Computed values

crystal  space group  system  functional  remark  result  measured
RbNaMg3O4  Cm  -  r²SCAN  -  elastic shear modulus 44 GPa; E-modulus 113 GPa  -
SrZnBi2  I4/mmm  (112) surface  r2SCAN+rVV10  -  surface energy 0.70 J/m2  -
Sc2Zr3N4  P-3m1, trigonal  wavelength: 633, thickness: 10  PBEsol, for the best-conducting or the mean polarisation  above a zero of ε1 at 0.28 eV that is too damped to count  energy of the first plasmon for the polarisation of highest conductivity or averaged over polarisations 14.14 eV  -
Heusler Rh2MnGe  -  -  r²SCAN  -  maximum local magnetic moment 3.88 μ_B; magnetic polarization J 1.06 T; absolute spin polarisation at the Fermi level 85 %; energy advantage of parallel spin alignment over the best alternative arrangement 152 meV per magnetic atom  saturation moment per atom 1.07 μB (L21, spontaneous magnetisation at 4.2 or 5 K)
Cd2BeO3  Cmc21, orthorhombic  -  Boltzmann equation in r2SCAN  -  fraction of the phonon thermal conductivity carried by interband tunneling at 300 K (r2SCAN BTE) 5.32 %; ratio of maximum to minimum directional lattice thermal conductivity at 300 K from the Boltzmann transport equation with the r2SCAN functional 1.24; lowest directional κL at 300 K (r2SCAN, phonon BTE) 4.93 W m⁻¹ K⁻¹; r2SCAN Boltzmann-equation mean phonon linewidth relative to frequency at 300 K 2.52 %; isotropic average of the lattice thermal conductivity at 300 K at the r2SCAN level 5.54 W m⁻¹ K⁻¹  -
SrPtO3  Cmcm, orthorhombic  -  HSE  -  computed energy band gap 2.88 eV  -
L12 MgAg3  -  -  r²SCAN  -  V/N 17.4 A^3/atom  volume 17.34 Å³/atom (diffraction)
Rb2NiO2  I4/mmm, tetragonal  -  Boltzmann equation in r2SCAN+U  -  r2SCAN+U BTE mode-averaged phonon linewidth normalized by frequency at 300 K 8.55 %  -
SrSbBr  P21/m, monoclinic  -  r2SCAN+rVV10  -  V/N 30.2 A^3/atom  -
Zr5NbC6  C2/m  -  r²SCAN  -  electron-phonon resistivity at 300 K 20.2 μΩ cm  -
KSrLaWO6  P42/nnm, tetragonal  -  r²SCAN  -  magnetic moment 0.00 μB per atom  -
ordered TiSb0.5P0.5  P63/mmc, hexagonal  -  r²SCAN  -  ρ 5.72 g/cc; formation energy with respect to competing phases -62 meV per atom; crystal binding energy relative to isolated atoms 4.83 eV atom⁻¹; electronic density of states at the Fermi level N(EF) 0.35 per eV per atom  -
K2ZrTe3  P21/c, monoclinic  -  AMSET without the carriers' screening of phonons (r2SCAN's bands fitted to HSE06's, with spin-orbit coupling)  -  Fröhlich scattering fraction for electrons in the impurity-free crystal at 600 K 93 %; AMSET peak σS² along the most favourable axis divided by σS² along the least favourable axis at equal n-type doping and 600 K 164.4; (S²σ)_max along the best-performing axis (n-type, T = 600 K, AMSET) 16.3 μW/(cm K²); electrical conductivity at an electron concentration of 10¹⁹ cm⁻³ and 600 K (AMSET) 15 S/cm; electron drift mobility μ computed using AMSET at a carrier density of 10¹⁹ cm⁻³ and 600 K 10 cm² V⁻¹ s⁻¹  -
La2CoGaO6  R-3, rhombohedral  -  BSE on r2SCAN  -  oxygen K-edge XANES linear dichroic signal 0.225 Mb; BSE depth of the lowest-energy O K-edge XAS peak below the CBM 1.0 eV  -
Ba2CaSn2N2  P21/m  (10-1) surface  r²SCAN  -  E_vac − EF 2.11 eV  -
NaV2O4  Pmmn, orthorhombic  -  r2SCAN+U  -  compression modulus 86 GPa  -
In2SiO5  I41/amd, tetragonal  -  r²SCAN  -  r2SCAN-BTE κl ∥ a at 300 K 12.34 W m⁻¹ K⁻¹; κph(300 K) parallel to b from the Peierls–Boltzmann equation at the r²SCAN level 12.34 W m⁻¹ K⁻¹; lattice thermal conductivity along [001] at 300 K obtained by solving the BTE with r2SCAN force constants 7.73 W m⁻¹ K⁻¹; phonon MFP at 50% of cumulative κL at 300 K from the Boltzmann transport equation with r2SCAN 40.0 nm; average lattice thermal conductivity κL at 300 K without isotope scattering (Boltzmann transport equation, r2SCAN) 10.82 W m⁻¹ K⁻¹; relative weight of four-phonon processes in the scattering of heat-conducting phonons at 300 K (r2SCAN Boltzmann transport) 7.5 %  -
AgBC4N4  P-43m, cubic  -  r2SCAN+rVV10  -  ρ 1.98 g/cc; formation energy with respect to competing phases 622 meV per atom; crystal binding energy relative to isolated atoms 5.62 eV atom⁻¹  density 1.964 g/cm³ (cubic, X-ray density)
CuCd2InS4  I-42m  -  HSE  -  lattice thermal conductivity along the most conductive direction at 300 K from the Boltzmann transport equation with HSE06 8.41 W m⁻¹ K⁻¹; HSE06 gain in phonon thermal conductivity at 300 K on removing isotope scattering 0.96 %  -
UTi3Tc4  Pmmm, orthorhombic  -  r²SCAN  -  magnetic moment 0.00 μB per atom  -
La3GaSe6  Cmc21, orthorhombic  -  r2SCAN+rVV10  -  V/N 29.2 A^3/atom  -
AcN  P63mc, hexagonal  donors: 5, acceptors: 5, bias: 0.97  HSE06 with spin-orbit coupling  -  computed excess of the smallest direct bandgap over the fundamental bandgap 0.67 eV; n-region electron density-of-states mass mde 0.27 m0  -
YWN2  Pnma, orthorhombic  (111) face  r2SCAN+rVV10  -  E_vac − EF 3.58 eV  -
ordered Mg0.5Cd0.5  Pmma, orthorhombic  -  r2SCAN+rVV10  -  ΔEf -0.11 eV atom⁻¹  formation enthalpy -16.7 kJ/mol for CdMg (298 K)